compound & symmetry & case & functional & result & experiment \\
\hline
PbFCl-type BaFCl & - & - & PET-OMAD-S (machine-learned potential) & atomic volume 22.7 Å^3/atom & volume = 23.56 Å³/atom (diffraction) \\
ZrMoS$_{4}$ & #187 & -1.6% biaxial strain in the (0001) plane & PBE+D3(BJ) & near-Fermi-level density of states (DOS, window half-width ≈ 0.4 eV) 0.185 states/eV per atom & - \\
GaS & - & Fe substituting for Ga in a sheet, 1 in 18 & PBE & largest local spin magnetic moment μ$_{spin}$ 3.362 μB & - \\
(100) Sc$_{2}$InAl$_{2}$N$_{5}$ surface & #12 & film thickness 13.2 Å & LDA & theoretical energy band gap 0.34 eV & - \\